DFT results

intermetallic ErAu [Cmcm, orthorhombic] by r2SCAN meta-GGA → C11 117 GPa, C12 69.4 GPa, C13 75.1 GPa, C22 154 GPa, C23 88.9 GPa, C33 139 GPa
intermetallic HfNiPdGa [F-43m, cubic] by r2SCAN meta-GGA → C11 189 GPa, C12 161 GPa, C44 19.1 GPa
scandium rhodium silicide Sc3Rh5Si2 [P4/mbm, tetragonal] by r2SCAN meta-GGA → C11 267 GPa, C12 111 GPa, C13 118 GPa, C33 307 GPa, C44 80.8 GPa, C66 102 GPa
KLiCrO4 [Pna21] by r2SCAN meta-GGA → C44 22.9 GPa, C55 18.2 GPa, C66 14.2 GPa
intermetallic Ba2AgAu [Pmc21, orthorhombic] by r2SCAN meta-GGA → C11 47.0 GPa, C12 22.6 GPa, C13 24.6 GPa, C22 40.4 GPa, C23 18.5 GPa, C33 43.7 GPa
indium chromium oxide InCrO4 [Cmcm, orthorhombic] by r2SCAN+U → C44 49.4 GPa, C55 53.6 GPa, C66 32.2 GPa
hafnium gallium nitride Hf2GaN [P63/mmc, hexagonal] by r2SCAN meta-GGA → C11 316 GPa, C12 91.5 GPa, C13 111 GPa, C33 284 GPa, C44 125 GPa
terbium sulfide Tb2S3 [Pnma, orthorhombic] by r2SCAN meta-GGA → C11 116 GPa, C12 59.0 GPa, C13 68.9 GPa, C22 168 GPa, C23 55.8 GPa, C33 131 GPa
lithium aluminum sulfide Li5AlS4 [P21/m, monoclinic] by r2SCAN meta-GGA → C44 16.4 GPa, C55 21.6 GPa, C66 20.7 GPa, C15 1.1 GPa, C25 -10.6 GPa, C35 12.4 GPa
intermetallic SrRuZn2Ga [P4/mmm, tetragonal] by r2SCAN meta-GGA → C11 194 GPa, C12 16.7 GPa, C13 11.4 GPa, C33 233 GPa, C44 6.6 GPa, C66 8.1 GPa
MnGeSe3 [P21/m, monoclinic] by r2SCAN+rVV10 → C44 6.7 GPa, C55 10.8 GPa, C66 39.9 GPa, C15 0.2 GPa, C25 0.0 GPa, C35 0.3 GPa
intermetallic WPd2 [Immm, orthorhombic] by r2SCAN meta-GGA → C44 159 GPa, C55 69.7 GPa, C66 146 GPa
C28H32Cl2MnN8O2 [P-1, triclinic] by r2SCAN+rVV10 → C11 24.6 GPa, C12 9.9 GPa, C13 10.0 GPa, C22 22.5 GPa, C23 10.5 GPa, C33 26.1 GPa
stranskiite (CuZn2(AsO4)2) by r2SCAN meta-GGA → C11 189 GPa, C12 77.5 GPa, C13 64.5 GPa, C22 131 GPa, C23 61.8 GPa, C33 118 GPa
rock-salt MnO [Fm-3m, cubic] by r2SCAN+U → C11 236 GPa, C12 124 GPa, C44 77.8 GPa; vs experimental value: C11 223 GPa (rocksalt, 298 K), C12 120 GPa, C44 78 GPa (manganosite, single crystal, 298 K)
Sr2Ir2Zn3Ga [Cm] by r2SCAN meta-GGA → C11 86.8 GPa, C12 29.7 GPa, C13 32.2 GPa, C22 118 GPa, C23 59.6 GPa, C33 76.6 GPa
CaCuGe2O6 [P21/c, monoclinic] by r2SCAN meta-GGA → C46 -7.4 GPa
magnesium manganese oxide Mg2MnO4 [Cmmm, orthorhombic] by r2SCAN+U → C11 221 GPa, C12 79.7 GPa, C13 44.2 GPa, C22 257 GPa, C23 67.2 GPa, C33 368 GPa
intermetallic Nb2Co3Ni3 [Pmmm, orthorhombic] by r2SCAN meta-GGA → C11 355 GPa, C12 169 GPa, C13 175 GPa, C22 337 GPa, C23 170 GPa, C33 325 GPa
calcium magnesium oxide CaMg3O4 [Pmmm, orthorhombic] by r2SCAN meta-GGA → C11 308 GPa, C12 78.9 GPa, C13 59.5 GPa, C22 271 GPa, C23 85.2 GPa, C33 313 GPa
intermetallic Hf2RhIn [P4/mmm, tetragonal] by r2SCAN meta-GGA → C11 214 GPa, C12 93.6 GPa, C13 91.5 GPa, C33 193 GPa, C44 55.1 GPa, C66 46.5 GPa
Mg2CdO3 [Cc] by r2SCAN meta-GGA → C44 33.9 GPa, C55 31.5 GPa, C66 48.3 GPa, C15 24.1 GPa, C25 -19.7 GPa, C35 0.5 GPa
Y6Ru5Au [Immm] by r2SCAN meta-GGA → C11 175 GPa, C12 76.5 GPa, C13 91.9 GPa, C22 190 GPa, C23 78.0 GPa, C33 177 GPa
barium magnesium cobalt fluoride BaMgCoF6 [C2/c, monoclinic] by r2SCAN+U → C46 -13.5 GPa
intermetallic La5Mg4Zn4 [I4/m, tetragonal] by r2SCAN meta-GGA → C11 56.8 GPa, C12 42.1 GPa, C13 29.0 GPa, C33 65.5 GPa, C44 27.4 GPa, C66 22.9 GPa
CaGe(BO3)2 [R-3, rhombohedral] by r2SCAN meta-GGA → C11 342 GPa, C12 97.9 GPa, C13 81.6 GPa, C33 165 GPa, C44 53.7 GPa, C14 18.1 GPa
fcc Ca [Fm-3m, cubic] by r2SCAN meta-GGA → C11 22.5 GPa, C12 15.3 GPa, C44 16.3 GPa; vs experimental value: C11 22.8 GPa (single crystal), C12 16 GPa (single crystal), C44 14 GPa (single crystal)
dolomite-type SrSn(BO3)2 [R-3, rhombohedral] by r2SCAN meta-GGA → C15 -16.5 GPa
MgHfPd2Sb2 [I-42d] by r2SCAN meta-GGA → C11 158 GPa, C12 87.3 GPa, C13 84.4 GPa, C33 157 GPa, C44 59.3 GPa, C66 55.0 GPa
Sr3Ga2Ge4 [C2/m] by r2SCAN meta-GGA → C46 -1.7 GPa
V5Ge2Si [I4/mcm, tetragonal] by r2SCAN meta-GGA → C11 350 GPa, C12 67.3 GPa, C13 57.1 GPa, C33 315 GPa, C44 101 GPa, C66 123 GPa
C24H30Dy2O18P6 [P-1] by r2SCAN+rVV10 → C45 4.8 GPa, C46 -1.0 GPa, C56 1.5 GPa